DFT results

compound, space group, system, theory, remark, highest optical phonon frequency at Γ [cm-1], measured
Sr4N2O, I4/mmm, -, DFT-PBE, without LO-TO splitting, 421, -
NbSSe, -, two-dimensional (2D) nanosheet, DFT-PBEsol, without LO-TO splitting, 372, -
monoclinic YSc₅N₆ (yttrium scandium nitride), "P2/m, no. 10", -, PET-OMAD-S (machine-learned potential), without LO-TO splitting, 657, -
beta-InSe, P63/mmc, -, PBE+D3(BJ), without LO-TO splitting, 224, highest zone-centre phonon = 227 cm⁻¹ (micro-Raman at room temperature)
cubic WO₃ (tungsten oxide), "Pm-3m, no. 221", -, PET-OMAD-S (machine-learned potential), without LO-TO splitting, 582, -
rhombohedral Ag₃PSe₃, "R3c, no. 161", -, PET-OMat-S+D3(BJ) (machine-learned potential), doubtful: it relaxed to a cell whose proportions differ from the given one's by over 8%; without LO-TO splitting, 330, -
orthorhombic In₂Ga₄AlSb₇ (indium gallium aluminum antimonide), "Imm2, no. 44", -, PET-OMat-S+D3(BJ) (machine-learned potential), without LO-TO splitting, 325, -
hexagonal ordered Ti₆InSn₀.₅Si₀.₅, "P-6m2, no. 187", -, MACE-MPA-0 (machine-learned potential), without LO-TO splitting, 238, -
monoclinic CuSbS₂, "C2/c, no. 15", -, PET-OMAD-S (machine-learned potential), without LO-TO splitting, 350, "CuSbS2 (chalcostibite, Pnma): highest zone-centre phonon = 335 cm⁻¹ (film, Raman)"
fluorite-type PtSn₂, "Fm-3m, no. 225", under biaxial strain of -2.4% in the (001) plane, DFT (LDA), without LO-TO splitting, 159, -
TiNb3Li4, Im-3m, -1% biaxial strain in the (111) plane, MACE-MPA-0 (machine-learned potential), without LO-TO splitting, 483, -
tetragonal Li₂CrF₆ (lithium chromium fluoride), "P4₂/mnm, no. 136", -, MACE-MPA-0 (machine-learned potential), without LO-TO splitting, 597, -
cubic CdCl₂ (cadmium chloride), "Fm-3m, no. 225", -, PBE+D3(BJ), without LO-TO splitting, 199, -
tetragonal Cd₇Sb (cadmium antimonide), "P4/mmm, no. 123", -, MACE-MPA-0 (machine-learned potential), without LO-TO splitting, 106, -
GaAlN2, P3m1, +0.5% uniaxial strain along [1-100], PET-OMat-S+D3(BJ) (machine-learned potential), without LO-TO splitting, 704, -
tetragonal LiBeAs (lithium beryllium arsenide), "P4/nmm, no. 129", +2.25% biaxial (110) strain at constant perpendicular cell length, SevenNet-0 (machine-learned potential), without LO-TO splitting, 468, -
trigonal Mg₅HgS₆ (magnesium mercury sulfide), "P3m1, no. 156", -, PET-OMat-S (machine-learned potential), without LO-TO splitting, 381, -
trigonal Al₂NP, "P3m1, no. 156", under biaxial strain of +2% in the (0001) plane, DFT-PBEsol, without LO-TO splitting, 642, -
TlBiS2, R-3m, -, PET-OMat-S (machine-learned potential), without LO-TO splitting, 236, -
In4BP4As, Imm2, -, MACE-MPA-0 (machine-learned potential), without LO-TO splitting, 424, -
tetragonal Tl₂LiBiCl₆ (thallium lithium bismuth chloride), "P4/mmm, no. 123", using the Cs₂LiBiCl₆ cell parameters, DFT-PBEsol, without LO-TO splitting, 237, -
tetragonal RbBiZr₂O₆ (rubidium bismuth zirconium oxide), "P4/mmm, no. 123", -, MACE-MPA-0+D3(BJ) (machine-learned potential), without LO-TO splitting, 787, -
rhombohedral LiCoOSe, "R3m, no. 160", -, PET-OMat-S (machine-learned potential), without LO-TO splitting, 415, -
orthorhombic ScCuSTe, "Pmm2, no. 25", uniaxially strained by -3% along [001], DFT (r2SCAN), without LO-TO splitting, 369, -